Calculations on trigonal Ba1 Fe1 O6 Pt1 (P-31c) (at the lattice parameters of BaRuPtO6) with DFT-PBEsol yield a theoretical band gap of 0.00 eV.
Calculations on monoclinic N5 Pb2 W2 (C2/m) with DFT-PBEsol yield a theoretical band gap of 0.00 eV.
With B3PW91, we obtain for MgBH5 (C2/c) a theoretical band gap of 6.01 eV.
Calculations on trigonal Bi1 O6 Pt1 Tl1 (P312) (+0.8% equibiaxial strain in (10-10)) with DFT-r2SCAN yield a theoretical band gap of 0.00 eV.
With DFT-r2SCAN, we obtain for trigonal Ni1 P1 V6 (P3) a theoretical band gap of 0.00 eV.
Calculations on tetragonal P5 Ti1 Y4 (I4/m) with OFR2 yield a theoretical band gap of 0.00 eV.
With PBEsol+DMFT, we obtain for monoclinic Ag2 Cu1 Ni5 Ru4 (Cm) (Cm chemical order, 44% hetero-pairs) a theoretical band gap of 0.00 eV.
Calculations on cubic K3 O4 Sb1 (P-43n) (-4.5% equibiaxial strain in (001)) with DFT-HSE06 yield a theoretical band gap of 4.51 eV.
With evGW0@r2SCAN, we obtain for trigonal As5 Ga1 Se6 Te3 (P3m1) (-1.5% equibiaxial strain in (0001)) a theoretical band gap of 0.33 eV.
Calculations on orthorhombic Al2 Ga1 Ni3 Zr3 (Amm2) (at the lattice parameters of Zr3Pt3Al2Ga) with DFT-PBEsol yield a theoretical band gap of 0.00 eV.
Experiment gives PbSe0.5Te0.5 (alloy, Fm-3m) a band gap of 0.3 eV (300 K, optical gap). Calculations on orthorhombic ordered PbSe0.5Te0.5 (Pmn2_1) with GW (G0W0 from PBEsol) yield a theoretical band gap of 0.84 eV.
With DFT-HSE06, we obtain for orthorhombic Hg2 Mg1 S3 (Imm2) a theoretical band gap of 1.50 eV.
Calculations on orthorhombic Bi1 C2 Pb3 Y8 (Amm2) (+0.8% equibiaxial strain in (001)) with HSE12s yield a theoretical band gap of 0.00 eV.
Calculations on an ultrathin sheet of Ge1 O1 with DFT-PBEsol yield a theoretical band gap of 2.09 eV.
With sX-LDA, we obtain for rhombohedral Bi2 Fe1 O6 Sr1 (R3) (ferromagnetic alignment) a theoretical band gap of 0.34 eV.
Calculations on rhombohedral Cr1 F6 Li2 Na1 (R-3) with DFT-r2SCAN yield a theoretical band gap of 3.61 eV.